Experimentally, TiPbO3 (P4mm) has a thermal conductivity of 2 W/(m K) (single crystal). Calculations on tetragonal perovskite TiPbO₃ (temperature: 300) with GGA-PBEsol yield a largest eigenvalue of the κl tensor at room temperature (Peierls–Boltzmann equation, DFT-PBEsol) of 5.50 W/(m K), an average lattice thermal conductivity of the isotopically pure crystal at room temperature (BTE, PBEsol) of 4.76 W/(m K), a PBEsol-BTE ratio of four-phonon to total scattering for heat-transporting modes at room temperature of 17.5 %, a PBEsol BTE phonon MFP at 50% thermal conductivity accumulation at room temperature of 12.4 nm, a κL along a at room temperature (PBEsol, phonon BTE) of 5.50 W/(m K) and a lattice thermal conductivity along the b axis at room temperature from the Boltzmann transport equation with PBEsol of 5.50 W/(m K).
With GGA-PBEsol, we obtain for TiGeO₄ (Cmmm) (temperature: 300, grain: 20) a largest eigenvalue of the κl tensor at room temperature (Peierls–Boltzmann equation, DFT-PBEsol) of 24.64 W/(m K), an average lattice thermal conductivity of the isotopically pure crystal at room temperature (BTE, PBEsol) of 16.97 W/(m K), a PBEsol-BTE ratio of four-phonon to total scattering for heat-transporting modes at room temperature of 7.3 %, a PBEsol BTE phonon MFP at 50% thermal conductivity accumulation at room temperature of 20.4 nm, a κL along a at room temperature (PBEsol, phonon BTE) of 10.82 W/(m K) and a lattice thermal conductivity along the b axis at room temperature from the Boltzmann transport equation with PBEsol of 14.70 W/(m K).
As measured, GaAs (F-43m) has a thermal conductivity of 0.46 W/(cm K) (high resistivity). Calculations on GaAs (temperature: 300) with GGA-PBEsol yield a largest eigenvalue of the κl tensor at room temperature (Peierls–Boltzmann equation, DFT-PBEsol) of 38.03 W/(m K), an average lattice thermal conductivity of the isotopically pure crystal at room temperature (BTE, PBEsol) of 38.72 W/(m K), a PBEsol-BTE ratio of four-phonon to total scattering for heat-transporting modes at room temperature of 11.8 %, a PBEsol BTE phonon MFP at 50% thermal conductivity accumulation at room temperature of 242.1 nm, a κL along a at room temperature (PBEsol, phonon BTE) of 38.03 W/(m K) and a lattice thermal conductivity along the b axis at room temperature from the Boltzmann transport equation with PBEsol of 38.03 W/(m K).
In experiments on CaSnO3 (Pnma), the thermal conductivity is 0.0333 W/(cm K) (ceramic, 338.6 K, sample density 5.08 g/cm3, water absorption 0.57%, longitudinal heat flow). Calculations on CaSnO3 (R-3) (temperature: 300, grain: 20) with GGA-PBEsol yield a largest eigenvalue of the κl tensor at room temperature (Peierls–Boltzmann equation, DFT-PBEsol) of 12.25 W/(m K), an average lattice thermal conductivity of the isotopically pure crystal at room temperature (BTE, PBEsol) of 11.13 W/(m K), a PBEsol-BTE ratio of four-phonon to total scattering for heat-transporting modes at room temperature of 4.0 %, a PBEsol BTE phonon MFP at 50% thermal conductivity accumulation at room temperature of 67.5 nm, a κL along a at room temperature (PBEsol, phonon BTE) of 12.25 W/(m K) and a lattice thermal conductivity along the b axis at room temperature from the Boltzmann transport equation with PBEsol of 12.25 W/(m K).
In experiments on BaSe3 (P-421m), the thermal conductivity is 1.07 W/(m K) (polycrystal, 295 K, total thermal conductivity of a semiconductor). With GGA-PBEsol, we obtain for BaSe3 (P-421m) (temperature: 300, grain: 20) a largest eigenvalue of the κl tensor at room temperature (Peierls–Boltzmann equation, DFT-PBEsol) of 1.12 W/(m K), an average lattice thermal conductivity of the isotopically pure crystal at room temperature (BTE, PBEsol) of 1.13 W/(m K), a PBEsol-BTE ratio of four-phonon to total scattering for heat-transporting modes at room temperature of 7.0 %, a PBEsol BTE phonon MFP at 50% thermal conductivity accumulation at room temperature of 12.3 nm, a κL along a at room temperature (PBEsol, phonon BTE) of 1.12 W/(m K) and a lattice thermal conductivity along the b axis at room temperature from the Boltzmann transport equation with PBEsol of 1.12 W/(m K).
In experiments on ZnSiAs2 (I-42d), the thermal conductivity is 14 W/(m K) (298 K). Calculations on chalcopyrite ZnSiAs₂ (temperature: 300, grain: 20) with GGA-PBEsol yield a largest eigenvalue of the κl tensor at room temperature (Peierls–Boltzmann equation, DFT-PBEsol) of 20.12 W/(m K), an average lattice thermal conductivity of the isotopically pure crystal at room temperature (BTE, PBEsol) of 19.88 W/(m K), a PBEsol-BTE ratio of four-phonon to total scattering for heat-transporting modes at room temperature of 12.3 %, a PBEsol BTE phonon MFP at 50% thermal conductivity accumulation at room temperature of 278.7 nm, a κL along a at room temperature (PBEsol, phonon BTE) of 20.12 W/(m K) and a lattice thermal conductivity along the b axis at room temperature from the Boltzmann transport equation with PBEsol of 20.12 W/(m K).
With GGA-PBEsol, we obtain for chalcopyrite AlCuS₂ (temperature: 300, grain: 20) a largest eigenvalue of the κl tensor at room temperature (Peierls–Boltzmann equation, DFT-PBEsol) of 8.35 W/(m K), an average lattice thermal conductivity of the isotopically pure crystal at room temperature (BTE, PBEsol) of 8.12 W/(m K), a PBEsol-BTE ratio of four-phonon to total scattering for heat-transporting modes at room temperature of 14.9 %, a PBEsol BTE phonon MFP at 50% thermal conductivity accumulation at room temperature of 281.7 nm, a κL along a at room temperature (PBEsol, phonon BTE) of 7.96 W/(m K) and a lattice thermal conductivity along the b axis at room temperature from the Boltzmann transport equation with PBEsol of 7.96 W/(m K).
With GGA-PBEsol, we obtain for ordered Mg₀.₈Zn₀.₂Se (R3m) (temperature: 300) a largest eigenvalue of the κl tensor at room temperature (Peierls–Boltzmann equation, DFT-PBEsol) of 11.44 W/(m K), an average lattice thermal conductivity of the isotopically pure crystal at room temperature (BTE, PBEsol) of 11.07 W/(m K), a PBEsol-BTE ratio of four-phonon to total scattering for heat-transporting modes at room temperature of 18.3 %, a PBEsol BTE phonon MFP at 50% thermal conductivity accumulation at room temperature of 61.6 nm, a κL along a at room temperature (PBEsol, phonon BTE) of 11.44 W/(m K) and a lattice thermal conductivity along the b axis at room temperature from the Boltzmann transport equation with PBEsol of 11.44 W/(m K).
With GGA-PBEsol, we obtain for ZnNa₂S₂ (Ibam) (temperature: 300, grain: 20) a largest eigenvalue of the κl tensor at room temperature (Peierls–Boltzmann equation, DFT-PBEsol) of 1.53 W/(m K), an average lattice thermal conductivity of the isotopically pure crystal at room temperature (BTE, PBEsol) of 1.22 W/(m K), a PBEsol-BTE ratio of four-phonon to total scattering for heat-transporting modes at room temperature of 23.0 %, a PBEsol BTE phonon MFP at 50% thermal conductivity accumulation at room temperature of 8.9 nm, a κL along a at room temperature (PBEsol, phonon BTE) of 1.53 W/(m K) and a lattice thermal conductivity along the b axis at room temperature from the Boltzmann transport equation with PBEsol of 1.05 W/(m K).
Calculations on Al₂V₃O (P4₁32) (temperature: 300) with GGA-PBEsol (remark: without scattering by electrons; metallic, and in good metals electrons carry most of the heat; the lattice part leaves out scattering by electrons, so may be too high) yield a largest eigenvalue of the κl tensor at room temperature (Peierls–Boltzmann equation, DFT-PBEsol) of 4.25 W/(m K), an average lattice thermal conductivity of the isotopically pure crystal at room temperature (BTE, PBEsol) of 4.25 W/(m K), a κL along a at room temperature (PBEsol, phonon BTE) of 4.25 W/(m K), a lattice thermal conductivity along the b axis at room temperature from the Boltzmann transport equation with PBEsol of 4.25 W/(m K) and a c-axis lattice thermal conductivity at room temperature (BTE, PBEsol) of 4.25 W/(m K).
Calculations on ZnBeSi₂As₄ (I4̄) (temperature: 300) with GGA-PBEsol yield a largest eigenvalue of the κl tensor at room temperature (Peierls–Boltzmann equation, DFT-PBEsol) of 36.52 W/(m K), an average lattice thermal conductivity of the isotopically pure crystal at room temperature (BTE, PBEsol) of 36.61 W/(m K), a PBEsol-BTE ratio of four-phonon to total scattering for heat-transporting modes at room temperature of 10.0 %, a PBEsol BTE phonon MFP at 50% thermal conductivity accumulation at room temperature of 377.2 nm, a κL along a at room temperature (PBEsol, phonon BTE) of 36.52 W/(m K) and a lattice thermal conductivity along the b axis at room temperature from the Boltzmann transport equation with PBEsol of 36.52 W/(m K).
Calculations on SrZnOTe (P63mc) (temperature: 300) with GGA-PBEsol yield a largest eigenvalue of the κl tensor at room temperature (Peierls–Boltzmann equation, DFT-PBEsol) of 5.28 W/(m K), an average lattice thermal conductivity of the isotopically pure crystal at room temperature (BTE, PBEsol) of 4.23 W/(m K), a PBEsol-BTE ratio of four-phonon to total scattering for heat-transporting modes at room temperature of 11.9 %, a PBEsol BTE phonon MFP at 50% thermal conductivity accumulation at room temperature of 20.8 nm, a κL along a at room temperature (PBEsol, phonon BTE) of 5.28 W/(m K) and a lattice thermal conductivity along the b axis at room temperature from the Boltzmann transport equation with PBEsol of 5.28 W/(m K).
With GGA-PBEsol, we obtain for GaCd₂AgTe₄ (I4̄2m) (temperature: 300) a largest eigenvalue of the κl tensor at room temperature (Peierls–Boltzmann equation, DFT-PBEsol) of 2.84 W/(m K), an average lattice thermal conductivity of the isotopically pure crystal at room temperature (BTE, PBEsol) of 2.84 W/(m K), a PBEsol-BTE ratio of four-phonon to total scattering for heat-transporting modes at room temperature of 24.7 %, a PBEsol BTE phonon MFP at 50% thermal conductivity accumulation at room temperature of 111.2 nm, a κL along a at room temperature (PBEsol, phonon BTE) of 2.84 W/(m K) and a lattice thermal conductivity along the b axis at room temperature from the Boltzmann transport equation with PBEsol of 2.84 W/(m K).
Calculations on GaGe₂Sb (I4̄2d) (temperature: 300) with GGA-PBEsol (remark: without scattering by electrons) yield a largest eigenvalue of the κl tensor at room temperature (Peierls–Boltzmann equation, DFT-PBEsol) of 17.29 W/(m K), an average lattice thermal conductivity of the isotopically pure crystal at room temperature (BTE, PBEsol) of 17.41 W/(m K), a κL along a at room temperature (PBEsol, phonon BTE) of 17.29 W/(m K), a lattice thermal conductivity along the b axis at room temperature from the Boltzmann transport equation with PBEsol of 17.29 W/(m K) and a c-axis lattice thermal conductivity at room temperature (BTE, PBEsol) of 16.18 W/(m K).
With GGA-PBEsol, we obtain for β-LuBO₃ (temperature: 300) a largest eigenvalue of the κl tensor at room temperature (Peierls–Boltzmann equation, DFT-PBEsol) of 7.99 W/(m K), an average lattice thermal conductivity of the isotopically pure crystal at room temperature (BTE, PBEsol) of 7.74 W/(m K), a PBEsol-BTE ratio of four-phonon to total scattering for heat-transporting modes at room temperature of 5.4 %, a PBEsol BTE phonon MFP at 50% thermal conductivity accumulation at room temperature of 44.8 nm, a κL along a at room temperature (PBEsol, phonon BTE) of 7.47 W/(m K) and a lattice thermal conductivity along the b axis at room temperature from the Boltzmann transport equation with PBEsol of 7.47 W/(m K).
Calculations on Ag2In2Te3Se (C2) (temperature: 300) with GGA-PBEsol (remark: without scattering by electrons) yield a largest eigenvalue of the κl tensor at room temperature (Peierls–Boltzmann equation, DFT-PBEsol) of 1.99 W/(m K), an average lattice thermal conductivity of the isotopically pure crystal at room temperature (BTE, PBEsol) of 1.93 W/(m K), a κL along a at room temperature (PBEsol, phonon BTE) of 1.99 W/(m K), a lattice thermal conductivity along the b axis at room temperature from the Boltzmann transport equation with PBEsol of 1.99 W/(m K) and a c-axis lattice thermal conductivity at room temperature (BTE, PBEsol) of 1.84 W/(m K).
Calculations on GaInAg₂Te₄ (I4̄) (temperature: 300) with GGA-PBEsol yield a largest eigenvalue of the κl tensor at room temperature (Peierls–Boltzmann equation, DFT-PBEsol) of 2.23 W/(m K), an average lattice thermal conductivity of the isotopically pure crystal at room temperature (BTE, PBEsol) of 2.24 W/(m K), a PBEsol-BTE ratio of four-phonon to total scattering for heat-transporting modes at room temperature of 25.2 %, a PBEsol BTE phonon MFP at 50% thermal conductivity accumulation at room temperature of 118.7 nm, a κL along a at room temperature (PBEsol, phonon BTE) of 2.23 W/(m K) and a lattice thermal conductivity along the b axis at room temperature from the Boltzmann transport equation with PBEsol of 2.23 W/(m K).
With GGA-PBEsol, we obtain for BeZn₃O₄ (I4̄2m) (temperature: 300) a largest eigenvalue of the κl tensor at room temperature (Peierls–Boltzmann equation, DFT-PBEsol) of 22.70 W/(m K), an average lattice thermal conductivity of the isotopically pure crystal at room temperature (BTE, PBEsol) of 23.69 W/(m K), a PBEsol-BTE ratio of four-phonon to total scattering for heat-transporting modes at room temperature of 7.1 %, a PBEsol BTE phonon MFP at 50% thermal conductivity accumulation at room temperature of 134.1 nm, a κL along a at room temperature (PBEsol, phonon BTE) of 22.70 W/(m K) and a lattice thermal conductivity along the b axis at room temperature from the Boltzmann transport equation with PBEsol of 22.70 W/(m K).
Calculations on In₃AgP₂Te₂ (P4̄m2) (temperature: 300) with GGA-PBEsol (remark: without scattering by electrons) yield a largest eigenvalue of the κl tensor at room temperature (Peierls–Boltzmann equation, DFT-PBEsol) of 3.36 W/(m K), an average lattice thermal conductivity of the isotopically pure crystal at room temperature (BTE, PBEsol) of 2.80 W/(m K), a κL along a at room temperature (PBEsol, phonon BTE) of 3.36 W/(m K), a lattice thermal conductivity along the b axis at room temperature from the Boltzmann transport equation with PBEsol of 3.36 W/(m K) and a c-axis lattice thermal conductivity at room temperature (BTE, PBEsol) of 1.63 W/(m K).
With GGA-PBEsol, we obtain for GaAgTeS (Cc) (temperature: 300) a largest eigenvalue of the κl tensor at room temperature (Peierls–Boltzmann equation, DFT-PBEsol) of 1.56 W/(m K), an average lattice thermal conductivity of the isotopically pure crystal at room temperature (BTE, PBEsol) of 1.35 W/(m K), a PBEsol-BTE ratio of four-phonon to total scattering for heat-transporting modes at room temperature of 21.9 %, a PBEsol BTE phonon MFP at 50% thermal conductivity accumulation at room temperature of 38.3 nm, a κL along a at room temperature (PBEsol, phonon BTE) of 1.32 W/(m K) and a lattice thermal conductivity along the b axis at room temperature from the Boltzmann transport equation with PBEsol of 1.26 W/(m K).
Calculations on Mg2CdSe3 (Cc) (temperature: 300) with GGA-PBEsol yield a largest eigenvalue of the κl tensor at room temperature (Peierls–Boltzmann equation, DFT-PBEsol) of 5.00 W/(m K), an average lattice thermal conductivity of the isotopically pure crystal at room temperature (BTE, PBEsol) of 4.75 W/(m K), a PBEsol-BTE ratio of four-phonon to total scattering for heat-transporting modes at room temperature of 17.0 %, a PBEsol BTE phonon MFP at 50% thermal conductivity accumulation at room temperature of 116.7 nm, a κL along a at room temperature (PBEsol, phonon BTE) of 4.84 W/(m K) and a lattice thermal conductivity along the b axis at room temperature from the Boltzmann transport equation with PBEsol of 4.35 W/(m K).
Calculations on Bi₂Mg₂Sr (P3̄m1) (temperature: 300) with GGA-PBEsol yield a largest eigenvalue of the κl tensor at room temperature (Peierls–Boltzmann equation, DFT-PBEsol) of 4.39 W/(m K), an average lattice thermal conductivity of the isotopically pure crystal at room temperature (BTE, PBEsol) of 4.34 W/(m K), a PBEsol-BTE ratio of four-phonon to total scattering for heat-transporting modes at room temperature of 12.9 %, a PBEsol BTE phonon MFP at 50% thermal conductivity accumulation at room temperature of 33.1 nm, a κL along a at room temperature (PBEsol, phonon BTE) of 4.27 W/(m K) and a lattice thermal conductivity along the b axis at room temperature from the Boltzmann transport equation with PBEsol of 4.27 W/(m K).
With GGA-PBEsol, we obtain for BiScP₂O₈ (I4̄m2) (temperature: 300, grain: 20) a largest eigenvalue of the κl tensor at room temperature (Peierls–Boltzmann equation, DFT-PBEsol) of 3.97 W/(m K), an average lattice thermal conductivity of the isotopically pure crystal at room temperature (BTE, PBEsol) of 3.13 W/(m K), a PBEsol-BTE ratio of four-phonon to total scattering for heat-transporting modes at room temperature of 11.1 %, a PBEsol BTE phonon MFP at 50% thermal conductivity accumulation at room temperature of 10.5 nm, a κL along a at room temperature (PBEsol, phonon BTE) of 2.70 W/(m K) and a lattice thermal conductivity along the b axis at room temperature from the Boltzmann transport equation with PBEsol of 2.70 W/(m K).
Calculations on Sn₇TiO₁₆ (Immm) (temperature: 300) with GGA-PBEsol yield a largest eigenvalue of the κl tensor at room temperature (Peierls–Boltzmann equation, DFT-PBEsol) of 20.62 W/(m K), an average lattice thermal conductivity of the isotopically pure crystal at room temperature (BTE, PBEsol) of 19.92 W/(m K), a PBEsol-BTE ratio of four-phonon to total scattering for heat-transporting modes at room temperature of 5.4 %, a PBEsol BTE phonon MFP at 50% thermal conductivity accumulation at room temperature of 63.2 nm, a κL along a at room temperature (PBEsol, phonon BTE) of 20.01 W/(m K) and a lattice thermal conductivity along the b axis at room temperature from the Boltzmann transport equation with PBEsol of 17.52 W/(m K).
Measurements on ZnIn2Te4 (I-4) find a thermal conductivity of 2.1 W/(m K) (300 K). Calculations on ZnIn2Te4 (I-4) (temperature: 300) with GGA-PBEsol yield a largest eigenvalue of the κl tensor at room temperature (Peierls–Boltzmann equation, DFT-PBEsol) of 2.78 W/(m K), an average lattice thermal conductivity of the isotopically pure crystal at room temperature (BTE, PBEsol) of 2.72 W/(m K), a PBEsol-BTE ratio of four-phonon to total scattering for heat-transporting modes at room temperature of 11.0 %, a PBEsol BTE phonon MFP at 50% thermal conductivity accumulation at room temperature of 47.2 nm, a κL along a at room temperature (PBEsol, phonon BTE) of 2.78 W/(m K) and a lattice thermal conductivity along the b axis at room temperature from the Boltzmann transport equation with PBEsol of 2.78 W/(m K).
Calculations on Sr4Al6O12Te (I-43m) (temperature: 300) with GGA-PBEsol yield a largest eigenvalue of the κl tensor at room temperature (Peierls–Boltzmann equation, DFT-PBEsol) of 1.42 W/(m K), an average lattice thermal conductivity of the isotopically pure crystal at room temperature (BTE, PBEsol) of 1.43 W/(m K), a PBEsol-BTE ratio of four-phonon to total scattering for heat-transporting modes at room temperature of 19.8 %, a PBEsol BTE phonon MFP at 50% thermal conductivity accumulation at room temperature of 2.0 nm, a κL along a at room temperature (PBEsol, phonon BTE) of 1.42 W/(m K) and a lattice thermal conductivity along the b axis at room temperature from the Boltzmann transport equation with PBEsol of 1.42 W/(m K).
Calculations on Be₃ZnSe₄ (P4̄3m) (temperature: 300) with GGA-PBEsol yield a largest eigenvalue of the κl tensor at room temperature (Peierls–Boltzmann equation, DFT-PBEsol) of 29.21 W/(m K), an average lattice thermal conductivity of the isotopically pure crystal at room temperature (BTE, PBEsol) of 33.62 W/(m K), a PBEsol-BTE ratio of four-phonon to total scattering for heat-transporting modes at room temperature of 7.4 %, a PBEsol BTE phonon MFP at 50% thermal conductivity accumulation at room temperature of 165.2 nm, a κL along a at room temperature (PBEsol, phonon BTE) of 29.21 W/(m K) and a lattice thermal conductivity along the b axis at room temperature from the Boltzmann transport equation with PBEsol of 29.21 W/(m K).
With GGA-PBEsol, we obtain for HgAg₂SiTe₄ (I4̄) (temperature: 300) a largest eigenvalue of the κl tensor at room temperature (Peierls–Boltzmann equation, DFT-PBEsol) of 0.76 W/(m K), an average lattice thermal conductivity of the isotopically pure crystal at room temperature (BTE, PBEsol) of 0.75 W/(m K), a PBEsol-BTE ratio of four-phonon to total scattering for heat-transporting modes at room temperature of 29.6 %, a PBEsol BTE phonon MFP at 50% thermal conductivity accumulation at room temperature of 44.5 nm, a κL along a at room temperature (PBEsol, phonon BTE) of 0.76 W/(m K) and a lattice thermal conductivity along the b axis at room temperature from the Boltzmann transport equation with PBEsol of 0.76 W/(m K).
Calculations on SnCa₃N₃ (R3̄) (temperature: 300) with GGA-PBEsol yield a largest eigenvalue of the κl tensor at room temperature (Peierls–Boltzmann equation, DFT-PBEsol) of 4.44 W/(m K), an average lattice thermal conductivity of the isotopically pure crystal at room temperature (BTE, PBEsol) of 4.09 W/(m K), a PBEsol-BTE ratio of four-phonon to total scattering for heat-transporting modes at room temperature of 6.5 %, a PBEsol BTE phonon MFP at 50% thermal conductivity accumulation at room temperature of 58.4 nm, a κL along a at room temperature (PBEsol, phonon BTE) of 4.44 W/(m K) and a lattice thermal conductivity along the b axis at room temperature from the Boltzmann transport equation with PBEsol of 4.44 W/(m K).
Calculations on InNa₃O₃ (P1̄) (temperature: 300) with GGA-PBEsol yield a largest eigenvalue of the κl tensor at room temperature (Peierls–Boltzmann equation, DFT-PBEsol) of 2.93 W/(m K), an average lattice thermal conductivity of the isotopically pure crystal at room temperature (BTE, PBEsol) of 2.29 W/(m K), a PBEsol-BTE ratio of four-phonon to total scattering for heat-transporting modes at room temperature of 13.2 %, a PBEsol BTE phonon MFP at 50% thermal conductivity accumulation at room temperature of 22.2 nm, a κL along a at room temperature (PBEsol, phonon BTE) of 1.92 W/(m K) and a lattice thermal conductivity along the b axis at room temperature from the Boltzmann transport equation with PBEsol of 2.79 W/(m K).
With GGA-PBEsol, we obtain for BeRh2O4 (Pnma) (temperature: 300) a largest eigenvalue of the κl tensor at room temperature (Peierls–Boltzmann equation, DFT-PBEsol) of 70.64 W/(m K), an average lattice thermal conductivity of the isotopically pure crystal at room temperature (BTE, PBEsol) of 65.23 W/(m K), a PBEsol-BTE ratio of four-phonon to total scattering for heat-transporting modes at room temperature of 2.0 %, a PBEsol BTE phonon MFP at 50% thermal conductivity accumulation at room temperature of 202.6 nm, a κL along a at room temperature (PBEsol, phonon BTE) of 61.67 W/(m K) and a lattice thermal conductivity along the b axis at room temperature from the Boltzmann transport equation with PBEsol of 70.64 W/(m K).
With GGA-PBEsol, we obtain for GaSiO₃ (P3̄1m) (temperature: 300) a largest eigenvalue of the κl tensor at room temperature (Peierls–Boltzmann equation, DFT-PBEsol) of 45.15 W/(m K), an average lattice thermal conductivity of the isotopically pure crystal at room temperature (BTE, PBEsol) of 39.54 W/(m K), a PBEsol-BTE ratio of four-phonon to total scattering for heat-transporting modes at room temperature of 3.0 %, a PBEsol BTE phonon MFP at 50% thermal conductivity accumulation at room temperature of 272.9 nm, a κL along a at room temperature (PBEsol, phonon BTE) of 45.15 W/(m K) and a lattice thermal conductivity along the b axis at room temperature from the Boltzmann transport equation with PBEsol of 45.15 W/(m K).